Calculated properties

Calculations on Lu5In3 [P63/mcm] with vdW-DF-cx yield a formation energy per atom of -0.36 eV per atom. With PBE+D3, we obtain for β-MnS (remark: D3 may have made this false; in its own antiferromagnetic order) a total magnetic moment per atom of 0.00 μB/atom. Experiment gives B2Ho (P6/mmm) a volume of 11.85 Å³/atom (diffraction). Calculations on hexagonal B2Ho [P6/mmm] with vdW-DF2 yield a volume of 12.4 A^3/atom. Experiment gives TiCoSn (F-43m) a volume of 18.08 Å³/atom (diffraction). With PET-OMATPES (a learned potential that was trained on r2SCAN), at its own relaxed structure and not DFT's, we obtain for TiCoSn [F-43m] a volume of 17.3 A^3/atom. In experiments on In2Na2S6Si (Cc), the volume is 24.43 Å³/atom (293 K, diffraction). Calculations on monoclinic In2Na2S6Si [Cc] with DFT (PBEsol) yield a volume of 24.8 A^3/atom. As measured, CeO2 (Fm-3m) has a zone-centre TO phonon of 283 cm⁻¹ (fluorite, ceramic, F1u mode, IR reflectivity fit). With r2SCAN+D4, we obtain for ceria (CeO2) an ωTO(Γ) of 271 1/cm. In the lab, CsGdHgSe3 (Cmcm) shows a volume of 30.58 Å³/atom (153 K, diffraction). With RPBE, we obtain for orthorhombic CsGdHgSe3 [Cmcm] a volume of 35.7 A^3/atom. With B3LYP, we obtain for spinel FeO4V2 an orientation-averaged shear modulus G of 63.6 GPa, an E (polycrystalline average) of 170 GPa, an isotropic transverse contraction ratio of 0.339, a C11 of 232 GPa, a C12 of 149 GPa and a C13 of 149 GPa.